First-principles data

formula & symmetry & case & method & remark & result & observed \\
\hline
SnSSe & - & sheet & GGA-PBEsol & - & computed E_g 0.90 eV & - \\
GeSiO4 & P-421m, #113 & +2.4% equibiaxial strain in (001), other strain components zero & PET-OMat-S (machine-learned potential) & - & energy relative to the unstrained structure 12.83 meV atom⁻¹; mean biaxial stress (tension positive) 8.931 GPa & - \\
ZnS & P3m1, #156 & - & GGA-PBE & - & volume 20.1 A^3/atom & ZnS (10-layer polytype, P63mc): volume = 19.76 Å³/atom (diffraction) \\
Ga5InN6 & P3m1 & +1% biaxial strain in the (0001) plane, other dimensions held & GGA-PBE & - & effective mass of electrons 0.11 m0 & - \\
HfZr2TiO8 & P2/m & - & rSCAN & doubtful: it includes the strain energy of another functional's geometry & ΔH_f -3.60 eV atom⁻¹ & - \\
CoPt2CrO4 & P-1, #2 & - & GGA-PBEsol & - & volume 10.4 A^3/atom & - \\
B1 HfN & - & - & PBE+rVV10L & without LO-TO splitting & highest Γ-point phonon frequency 496 1/cm & - \\
CuInTe2 & P4/mmm & - & r²SCAN & doubtful: it includes the strain energy of another functional's geometry & relative energy E_rel (reference: P3m1 structure) 203.9 meV atom⁻¹ & - \\